BaB6 (space group Pm-3m) by PBE0 → calculated direct band gap 1.04 eV
blue gold (AuIn$_{2}$) by LAK → V/N 25.5 Å³/atom [experimental value: volume = 22.91 Å³/atom (diffraction)]
LuCo$_{3}$ (space group R$\bar{3}$m) by r²SCAN+rVV10 → magnetic moment per atom 1.05 μB per atom
rhombohedral CsGeCl$_{3}$ by AM05 → calculated energy gap 2.12 eV
Bi2Fe4O9 (space group Pbam) by PBE0 → cell parameter a 8.051 angstrom, lattice constant b 8.453 angstrom, c 6.022 angstrom [experimental value: a = 7.905, b = 8.428, c = 6.005 Å (diffraction, on the paper's own axes)]
eta-TiNi3 (space group P63/mmc) by HSE06 → cell parameter a 5.037 angstrom, c 8.245 angstrom [experimental value: a = 5.109, c = 8.299 Å (η (hexagonal))]
PbVO$_{3}$Cl (space group Pnma) by vdW-DF-cx → cell parameter a 10.016 angstrom, lattice constant b 5.255 angstrom, c 7.113 angstrom [experimental value: a = 10.022, b = 5.288, c = 7.171 Å (single crystal, 153 K, single-crystal X-ray diffraction, on the paper's own axes)]
BiO(IO3) (space group Pca21) by optB88-vdW → formation energy -0.92 eV per atom
BiCdO$_{2}$Cl (space group P2$_{1}$/m) by PBE → cell parameter a 6.430 angstrom, lattice constant b 4.259 angstrom, c 7.641 angstrom, ∠(a, c) 94.73 degrees [experimental value: a = 7.588, b = 4.14, c = 6.059 Å (293 K, powder X-ray diffraction, on the paper's own axes)]
auricupride (Cu$_{3}$Au) by vdW-DF-cx → formation energy -0.05 eV per atom [experimental value: formation enthalpy = -29 kJ/mol (320 K)]
ZnCr$_{2}$Se$_{4}$ (space group Fd$\bar{3}$m) by AM05 → cell parameter a 10.432 angstrom [experimental value: a = 10.443 Å (cubic)]
Li$_{2}$In$_{2}$GeS$_{6}$ (space group Cc) by r²SCAN+D4 → formation energy -0.93 eV per atom